DFT results

According to PBE, hexagonal NbB$_{2}$ has a θ$_{D}$^el of 859.4 K. As measured, it has a Debye temperature of 720 K (300 K).

According to PBEsol, Mg3SSe2 (space group P3m1) has a θ$_{D}$^el of 267.5 K.

According to vdW-DF2, HgPbS2 (space group P4/mmm) has a θ$_{D}$^el of 193.6 K.

At the PBEsol level, Ga$_{4}$Al$_{2}$P$_{3}$Sb$_{3}$ (space group Pm, #6) (remark: doubtful) shows a θ$_{D}$^el of 313.7 K.

According to PET-OMAD-S (machine-learned potential), Si$_{9}$C (space group Cm, #8) has a θ$_{D}$^el of 620.6 K.

At the PBE level, ordered In$_{0.25}$Ga$_{0.75}$Sb (space group Amm2, #38) shows a θ$_{D}$^el of 225.2 K.

According to PBE, InAu7O4 (space group C2/m) has a θ$_{D}$^el of 88.23 K.

According to PBEsol, B2 CoTi (space group Pm$\bar{3}$m, #221) has a θ$_{D}$^el of 397.9 K. In the lab, it shows a Debye temperature of 400 K (from elastic constants, quoted from Siethoff).